Simulation summary

[PBEsol] PdCu2 [C2/m], at 4 GPa: frequency of the lowest Γ-point optical mode (negative values denote imaginary frequencies) = 115.2 1/cm
[PBEsol] tetragonal As2LaNiPd [I-4m2, no. 119], +1% equibiaxial strain in (110): frequency of the lowest Γ-point optical mode (negative values denote imaginary frequencies) = -32.33 1/cm
[N12] tetragonal BCaLiN2 [I-4m2, no. 119]: frequency of the lowest Γ-point optical mode (negative values denote imaginary frequencies) = 104.4 1/cm, relative permittivity ε_r (electronic contribution, averaged over directions) = 3.100, orientationally averaged refractive index in the long-wavelength limit = 1.761, n_e − n_o = 0.195
[r2SCAN] monoclinic AsCdSbSn [Cc, no. 9]: frequency of the lowest Γ-point optical mode (negative values denote imaginary frequencies) = 39.05 1/cm
[rigid-ion Morse (force field)] delafossite AlCuO2 [R-3m, no. 166], ε_biax = +1.5% in the (10-10) plane, all other strains zero: frequency of the lowest Γ-point optical mode (negative values denote imaginary frequencies) = -43.87 1/cm
[r2SCAN] tetragonal AsCo3Te4 [I-42m, no. 121] (remark: doubtful: the run may have ended in a false, metastable or unconverged electronic or spin state): frequency of the lowest Γ-point optical mode (negative values denote imaginary frequencies) = -433.2 1/cm
[r2SCAN] Ba4Se2BrCl3 [Cm], on the lattice of Sr4Se2BrCl3: frequency of the lowest Γ-point optical mode (negative values denote imaginary frequencies) = 33.65 1/cm, relative permittivity ε_r (electronic contribution, averaged over directions) = 3.797, orientationally averaged refractive index in the long-wavelength limit = 1.949
[PET-MAD-S 1.6 (machine-learned potential)] HfCdZn4 [P4/mmm]: frequency of the lowest Γ-point optical mode (negative values denote imaginary frequencies) = 62.77 1/cm
[SevenNet-l3i5 (machine-learned potential)] cubic CrRh3 [Pm-3m, no. 221]: frequency of the lowest Γ-point optical mode (negative values denote imaginary frequencies) = 113.9 1/cm
[PBEsol] trigonal MgTe [P3m1, no. 156]: frequency of the lowest Γ-point optical mode (negative values denote imaginary frequencies) = 14.05 1/cm, relative permittivity ε_r (electronic contribution, averaged over directions) = 5.605, orientationally averaged refractive index in the long-wavelength limit = 2.367, n_e − n_o = 0.005
[EAM (force field)] orthorhombic AlPd [Pmmn, no. 59] (remark: doubtful: it relaxed to a cell whose proportions differ from the given one's by over 8%): frequency of the lowest Γ-point optical mode (negative values denote imaginary frequencies) = 95.14 1/cm
[rVV10] monoclinic ClSbSe [P21/m, no. 11]: frequency of the lowest Γ-point optical mode (negative values denote imaginary frequencies) = 49.92 1/cm
[r2SCAN] Ga2Al3As3Sb2 [Imm2]: frequency of the lowest Γ-point optical mode (negative values denote imaginary frequencies) = 55.21 1/cm
[PBEsol] Ta3Nb2 [I4/mmm]: frequency of the lowest Γ-point optical mode (negative values denote imaginary frequencies) = 63.35 1/cm, ρ_ph(300 K) in the ab plane = 15.07 μΩ cm, phonon-limited resistivity along the c axis at 300 K = 16.63 μΩ cm, e-ph coupling constant = 1.051, electron mean free path λ (300 K) = 3.028 nm
[PBEsol] tetragonal ordered Hf0.5Ti0.5Au [P4mm, no. 99], -0.75% equibiaxial strain in (001): frequency of the lowest Γ-point optical mode (negative values denote imaginary frequencies) = 102.0 1/cm
[r2SCAN] orthorhombic ordered Ge0.5Sn0.5 [Pmna, no. 53] (remark: metallic, and in good metals electrons carry most of the heat; the lattice part leaves out scattering by electrons, so may be too high): frequency of the lowest Γ-point optical mode (negative values denote imaginary frequencies) = 38.58 1/cm, mean κ_lat (T = 300 K) = 14.00 W/m-K, directionally averaged lattice thermal conductivity at 300 K without isotope scattering = 14.84 W/m-K
[PBEsol] CoRh2Au [I-4m2]: frequency of the lowest Γ-point optical mode (negative values denote imaginary frequencies) = 126.3 1/cm
[PBEsol] tetragonal PtScY [P4/nmm, no. 129]: frequency of the lowest Γ-point optical mode (negative values denote imaginary frequencies) = 28.72 1/cm
[HSE06] trigonal HfIn2N3 [P-3m1, no. 164]: frequency of the lowest Γ-point optical mode (negative values denote imaginary frequencies) = 83.38 1/cm
[rVV10] orthorhombic BiF6NO2 [Cmmm, no. 65], pressurized to 6 GPa (remark: doubtful: it relaxed to a cell whose proportions differ from the given one's by over 8%): frequency of the lowest Γ-point optical mode (negative values denote imaginary frequencies) = -69.15 1/cm
[PET-OMAD-S (machine-learned potential)] rhombohedral ordered CdS0.2Se0.2Te0.6 [R3m, no. 160], uniaxial [0001] strain of +0.8%: frequency of the lowest Γ-point optical mode (negative values denote imaginary frequencies) = 20.42 1/cm
[SevenNet-l3i5 (machine-learned potential)] orthorhombic Al2Ta [Cmmm, no. 65]: frequency of the lowest Γ-point optical mode (negative values denote imaginary frequencies) = 100.1 1/cm
[HISS] PdPtAgGa [I4/mmm], +2% biaxial strain in the (001) plane: frequency of the lowest Γ-point optical mode (negative values denote imaginary frequencies) = 79.85 1/cm
[PBEsol] famatinite Cu3S4Sb [I-42m, no. 121]: frequency of the lowest Γ-point optical mode (negative values denote imaginary frequencies) = 75.32 1/cm, mean κ_lat (T = 300 K) = 7.527 W/m-K, basal-plane (⊥ c) lattice thermal conductivity at T = 300 K = 8.000 W/m-K, phonon thermal conductivity along the c-axis at 300 K = 6.581 W/m-K, directionally averaged lattice thermal conductivity at 300 K without isotope scattering = 7.605 W/m-K [experiment: thermal conductivity = 2.7 W/(m K) (300 K), thermal conductivity = 2.7 W/(m K) (famatinite, 300 K)]
[r2SCAN+D3(BJ)] rhombohedral H2ILa [R-3m, no. 166]: frequency of the lowest Γ-point optical mode (negative values denote imaginary frequencies) = 36.08 1/cm
[r2SCAN] orthorhombic BiGa4PSb2 [Pmm2, no. 25]: frequency of the lowest Γ-point optical mode (negative values denote imaginary frequencies) = 42.14 1/cm
[r2SCAN] hexagonal NV3 [P6322, no. 182], same cell size and shape as Co3N: frequency of the lowest Γ-point optical mode (negative values denote imaginary frequencies) = -124.6 1/cm
[r2SCAN+D3(BJ)] wurtzite BeO: frequency of the lowest Γ-point optical mode (negative values denote imaginary frequencies) = 340.6 1/cm, relative permittivity ε_r (electronic contribution, averaged over directions) = 2.946, orientationally averaged refractive index in the long-wavelength limit = 1.716, n_e − n_o = 0.016 [experiment: electronic permittivity = 2.95 (square of refractive index), refractive index = 1.72 (hexagonal, at 589 nm), size of the birefringence = 0.015 (bromellite, at 589 nm)]
[r2SCAN] rhombohedral ordered GaAs0.8Sb0.2 [R3m, no. 160], pressurized to 3 GPa: frequency of the lowest Γ-point optical mode (negative values denote imaginary frequencies) = 39.38 1/cm
[HSE06] tetragonal NiRu2Y3 [P4/mmm, no. 123], +1% equibiaxial strain in (110): frequency of the lowest Γ-point optical mode (negative values denote imaginary frequencies) = 61.91 1/cm
[HSE12s] Zr2AuZn [P4/mmm]: frequency of the lowest Γ-point optical mode (negative values denote imaginary frequencies) = 83.24 1/cm
[rVV10] hexagonal ordered GaSe0.75S0.25 [P63mc, no. 186], -1.2% equibiaxial strain in (0001): frequency of the lowest Γ-point optical mode (negative values denote imaginary frequencies) = 12.33 1/cm